Computed values

TiAlO3 [R3c] | MS2 | magnetic moment: 0.20 μB/atom
rhombohedral Cr<sub>3</sub>Mn<sub>7</sub>Al<sub>16</sub> [R3m] | DFT-PBE | magnetic moment: 0.24 μB/atom
trigonal Sn<sub>2</sub>Re<sub>2</sub>SeTe<sub>7</sub> [P3m1] | HSEsol (remark: doubtful) | magnetic moment: 0.07 μB/atom
hexagonal RhCo [P-6m2], +2.4% biaxial strain in the (10-10) plane | rSCAN | magnetic moment: 1.37 μB/atom
rhombohedral chromium tribromide, -1.5% biaxial strain in the (0001) plane | rev-vdW-DF2 | magnetic moment: 0.75 μB/atom [measured: unstrained CrBr3 (layered rhombohedral, R-3): saturation moment per atom = 0.75 μB (magnetization)]
trigonal Mn<sub>2</sub>PBr [P3m1], on the lattice of Mn2PI | DFT-PBE | magnetic moment: 1.99 μB/atom
Cr2O3 [R-3c], +2% biaxial strain in the (10-10) plane | PBE+U | magnetic moment: 0.00 μB/atom
tetragonal Mn<sub>2</sub>AsCl [P4mm], -1.2% biaxial strain in the (001) plane | DFT-PBE | magnetic moment: 0.00 μB/atom
Sn2RuTaO6 [Fm-3m] | DFT-r2SCAN | magnetic moment: 0.10 μB/atom
TaNbV2O8 [P-1], spins alternating (001) planes | DFT-PBE | magnetic moment: 0.00 μB/atom
orthorhombic Eu<sub>2</sub>Pt<sub>7</sub>In<sub>16</sub> [Cmmm] | PBE+U | magnetic moment: 0.57 μB/atom
K2MnAs2O7 [P-421m] | DFT-r2SCAN | magnetic moment: 0.00 μB/atom
Co3Rh [P-6m2] | DFT-PBEsol | magnetic moment: 1.38 μB/atom
monoclinic CoNiO<sub>2</sub> [P2/m], +0.8% biaxial strain in the (100) plane | AM05 | magnetic moment: 0.00 μB/atom
orthorhombic CuBiF<sub>4</sub> [Cmmm] | DFT-r2SCAN | magnetic moment: 0.01 μB/atom
YScMn2O6 [P-3m1] | DFT-PBE | magnetic moment: 0.78 μB/atom
Tl2CoCrF7 [Imma] | PBE+U | magnetic moment: 0.27 μB/atom
La3MnBr3 [Pm-3m], spins ferromagnetic | DFT (LDA) (remark: doubtful) | magnetic moment: 0.18 μB/atom
monoclinic Co<sub>2</sub>Ni<sub>3</sub>Cu<sub>2</sub> [Cm] | DFT-PBEsol | magnetic moment: 0.68 μB/atom
trigonal Ag<sub>2</sub>Pb<sub>2</sub>Ni<sub>3</sub>O<sub>6</sub> [P-31m] | DFT-r2SCAN | magnetic moment: 0.00 μB/atom
MoTe2 [Pa-3] | r2SCAN+rVV10 | magnetic moment: 0.68 μB/atom
tetragonal TiNbO<sub>4</sub> [I-4m2], +1.2% biaxial strain in the (001) plane | DFT-HSE06 | magnetic moment: 0.15 μB/atom
GdRu2BGe [Cmcm] | PBE+U | magnetic moment: 1.47 μB/atom
tetragonal GdScSi<sub>4</sub> [I-4m2] | DFT (LDA) | magnetic moment: 1.13 μB/atom
cubic lead iron tantalate [Fm-3m], +1% uniaxial strain along [111] | vdW-DF-C09 (remark: not the ground state) | magnetic moment: 0.50 μB/atom
BaMn2Sb2 [I4/mmm] | DFT-PBEsol (remark: not the ground state) | magnetic moment: 1.41 μB/atom
orthorhombic CuCo<sub>7</sub>V<sub>4</sub>O<sub>16</sub> [Pmm2] | DFT-r2SCAN | magnetic moment: 0.07 μB/atom
tetragonal VNbO<sub>4</sub> [I-4m2] | SCAN | magnetic moment: 0.33 μB/atom
1T-vanadium disulfide, on the lattice of PtS2 | DFT (LDA) | magnetic moment: 0.37 μB/atom
tetragonal La<sub>2</sub>CoAlO<sub>6</sub> [P4/mmm] | DFT-r2SCAN | magnetic moment: 0.20 μB/atom
trigonal Mo<sub>2</sub>V<sub>2</sub>S<sub>5</sub>Se<sub>3</sub> [P3m1], -1.6% uniaxial strain along [1-100] | PBE+D3(BJ) | magnetic moment: 0.14 μB/atom
tetragonal Mn<sub>2</sub>GaAl<sub>2</sub>Ge [P4mm] | DFT (LDA) | magnetic moment: 0.62 μB/atom